Computed values

niobium iron antimonide half-Heusler, point defect Cu_i^0, supercell size: 24 atoms by RPBE+U (remark: doubtful: the moment doesn't fit the electron count, so bands are partly filled on this k-mesh) → net spin moment of the cell 5.444 μB, largest spin moment on one atom 1.905 μB
Cd2Li4PbSn (R-3m), point defect Vac_Sn^0, supercell size: 32 atoms by DFT (PBE) → density of states within about 0.4 eV of the Fermi level 0.316 states/eV per atom
NbWMoSi6 (Fmm2) by PET-OMAD-S (machine-learned potential) → volume 14 Å³/atom
AlInS3 (R3c), (11-20)-oriented surface, thickness t = 6.4 Å by DFT-LDA (remark: doubtful: it includes the strain energy of another functional's geometry) → surface energy 0.7 J/m2
CuPt-ordered InAlP2 (R3m), Ge substituting for P (next to 1 Al and 3 In), under -2.4% of biaxial strain in the (0001) plane ({111} on the underlying cubic axes), 25% Ge by DFT (PBEsol) (remark: doubtful) → net spin moment of the cell 0.306 μB, largest spin moment on one atom 0.115 μB
AsB2Sb (R3m), point defect Si_Sb, on 1 of 7 sublattice sites by r2SCAN meta-GGA → computed widest gap near the Fermi level 0.901 eV, computed gap between filled and empty levels 0.000 eV
CuPt-ordered Ga2PAs (R3m), neutral As vacancy, 28-atom cell by r2SCAN meta-GGA → computed widest gap near the Fermi level 1.205 eV, computed gap between filled and empty levels 0.000 eV; vs experiment: undoped Ga2PAs (alloy, F-43m): band gap = 2.0 eV (300 K)
akimotoite (magnesium metasilicate) by revPBE+D3(BJ) (remark: doubtful: the cell isn't fully relaxed) → volume 9 Å³/atom; vs experiment: volume = 8.75 Å³/atom (diffraction)
scandium orthotantalate (I-4m2), point defect F_O (next to 1 Sc and 2 Ta), doped with 12.5% fluorine by mBJ (remark: doubtful) → net spin moment of the cell 0.440 μB, largest spin moment on one atom 0.198 μB
half-Heusler PtSbSc (F-43m), point defect Sc_Sb^0, supercell size: 24 atoms by mBJ → net spin moment of the cell 2 μB, largest spin moment on one atom 0.270 μB
Co2Fe (Cmcm), (001)-oriented surface, thickness t = 8.1 Å by DFT (PBEsol) → work function 5.1 eV
Co5FeNiPt (Immm) by revPBE (remark: doubtful: it includes the strain energy of another functional's geometry) → energy of mixing from PtFeNi6 and PtFeCo6 in the Fm-3m structure -0.150 meV/atom